Crystal  Symmetry  System  Theory  Result  measured
monoclinic NaW2O4I4Cl  Cc  (100)-oriented surface  r2SCAN+rVV10  work function 5.41 eV  -
Nd2Zr3O9  P-1  -  r2SCAN, of the electrons alone, at long wavelengths  birefringence 0.033; refractive index 2.147  -
rhombohedral Bi2OF4  R-3m  -  HSE06+D3  magnetic moment 0.00 μB per atom  -
monoclinic CsKFe2Si2O8  P2_1  -  r2SCAN+U+rVV10  volume 15.4 Å³ per atom  -
SnTe  P63/mmc  -  r2SCAN+rVV10  calculated band gap 0.00 eV  SnTe (rock-salt, Fm-3m): band gap 0.3 eV (0 K, direct)
monoclinic LaBiMgSiO6  P2_1  -  r²SCAN  shear modulus 88 GPa; Young's modulus 219 GPa  -
Sc2Si4O11  C2  -  r²SCAN  electronic permittivity 3.09; lowest optical vibration at Γ 86 cm⁻¹; highest vibration at Γ, with the longitudinal shift 1217 cm⁻¹  -
orthorhombic InGa2N3  Pna2_1  -  r2SCAN+rVV10  magnetic moment 0.00 μB per atom  -
monoclinic PtBS  P2_1/c  temperature: 300  Boltzmann equation in PET-MAD, on a structure that the potential relaxed and DFT didn't  mean lattice thermal conductivity at 300 K by the Boltzmann equation in a learned potential 27.12 W/(m K); lattice thermal conductivity in its best direction at 300 K by the Boltzmann equation in a learned potential 37.44 W/(m K); lattice thermal conductivity in its worst direction at 300 K by the Boltzmann equation in a learned potential 16.03 W/(m K); ratio of the best direction's lattice thermal conductivity to the worst's at 300 K by the Boltzmann equation in a learned potential 2.34; mean lattice thermal conductivity with one isotope of each element at 300 K by the Boltzmann equation in a learned potential 27.68 W/(m K); mean width of the phonons, as a share of their frequency, at 300 K by the Boltzmann equation in a learned potential 0.88 %  -
tetragonal CdIn2SiTe4  I-42m  -  r²SCAN  calculated band gap 0.27 eV  -
rhombohedral La2GeI2  R-3m  -  r2SCAN+D4  density 5.26 g/cm³; energy above competing phases -20 meV/atom  -
monoclinic Zn3Be2S5  C2  -  ensemble Monte Carlo (on r2SCAN's valleys corrected by HSE06)  drift velocity of electrons at 100 kV/cm 1.14 10⁷ cm/s  -
hexagonal CaZn2  P6_3/mmc  -  r²SCAN  calculated band gap 0.00 eV  -
rhombohedral WS2  -  -  r2SCAN+rVV10  shear modulus 42 GPa; Young's modulus 103 GPa  WS2 (P63/mmc): Young's modulus 302.4 GPa (monolayer)
rhombohedral Au6SnGe3Si6P12  R3m  -  r²SCAN  density 6.44 g/cm³; energy above competing phases 28 meV/atom; cohesive energy 3.87 eV/atom  -
tetragonal PbCu2GeS4  I-42m  -  HSE  calculated band gap 1.97 eV  PbCu2GeS4 (P31): band gap 1.55 eV (powder, diffuse reflectance)
PtTiO4  Cmmm  -  r²SCAN  density 7.96 g/cm³; energy above competing phases 14 meV/atom; cohesive energy 5.58 eV/atom  -
Sc5As4Se  Immm  -  r²SCAN  magnetic moment 0.00 μB per atom  -
orthorhombic Pt2ZnGa2Ge  Pnma  -  revTPSS  magnetic moment 0.00 μB per atom  -
trigonal CaAg2S2  P-3m1  -  r²SCAN  density 5.13 g/cm³; energy above competing phases 21 meV/atom; cohesive energy 3.78 eV/atom  -
orthorhombic SrBi2O4  Pbam  -  Meep, on r2SCAN+rVV10 with the gap of HSE06  wire-grid extinction ratio at 193 nm 51.3 dB; wire-grid transmittance at 193 nm 28 %  -
tetragonal PaMgCAs  P4/nmm  -  HSE  calculated least direct gap 1.22 eV  -
rhombohedral TlLaSe2  R-3m  (0001)-oriented surface  r²SCAN  surface energy 0.18 J/m²  -
orthorhombic MgIr2Se2S2  Imma  temperature: 300  Boltzmann equation in PET-MAD, on a structure that the potential relaxed and DFT didn't  share of the lattice thermal conductivity that is tunnelling between modes at 300 K by the Boltzmann equation in a learned potential 0.61 %; share of the heat-carrying phonons' scattering that is by four-phonon collisions at 300 K by the Boltzmann equation in a learned potential 3.0 %; free path beyond which half of the heat is carried at 300 K by the Boltzmann equation in a learned potential 202.7 nm; lattice thermal conductivity along a at 300 K by the Boltzmann equation in a learned potential 18.52 W/(m K); lattice thermal conductivity along b at 300 K by the Boltzmann equation in a learned potential 16.39 W/(m K); lattice thermal conductivity along c at 300 K by the Boltzmann equation in a learned potential 16.28 W/(m K)  -